compound & space group & case & method & remark & V/N [Å³/atom] & experimental value \\
\hline
trigonal AlGaP$_{2}$ & #156 & -1.6% axial strain in the [0001] direction & DFT-PBE & - & 20.6 & - \\
double perovskite NbScBa$_{2}$O$_{6}$ & - & ε$_{biax}$ = +0.8% in the (001) plane & DFT-PBEsol & - & 13.9 & - \\
tetragonal Al$_{5}$Ni$_{4}$Co & #123 & -1% axial strain in the [100] direction & DFT-PBEsol & - & 11.6 & - \\
orthorhombic In$_{2}$Ag$_{9}$Au & #65 & - & PET-MAD-S 1.6 (machine-learned potential) & - & 18.1 & - \\
hexagonal AlYSc$_{2}$O$_{6}$ & #187 & - & DFT-r2SCAN & - & 12.3 & - \\
monoclinic Nb$_{4}$AsP$_{3}$ & #5 & ε$_{biax}$ = +0.8% in the (001) plane & SevenNet-0 (machine-learned potential) & - & 16.9 & - \\
orthorhombic CuSr$_{2}$O$_{3}$ & #71 & ε$_{biax}$ = -0.8% in the (001) plane & PET-OMat-S (machine-learned potential) & - & 14.7 & unstrained CuSr2O3 (Immm): volume = 14.54 Å³/atom (diffraction) \\
rhombohedral Sn$_{2}$CuAu & #148 & ε$_{biax}$ = +1% in the (0001) plane & DFT (LDA) & - & 20.2 & - \\
monoclinic Sn$_{2}$OH$_{2}$ & #12 & - & rev-vdW-DF2 & - & 16.9 & - \\
orthorhombic Sb$_{3}$Al$_{3}$P$_{5}$As & #25 & - & DFT-PBE & - & 25.0 & - \\
tetragonal Mn & #139 & - & DFT (LDA) & doubtful & 10.1 & Mn (I-43m): volume = 12.21 Å³/atom (298 K, diffraction) \\
trigonal Ge$_{5}$C$_{3}$ & #156 & - & PET-OMat-S (machine-learned potential) & - & 14.7 & - \\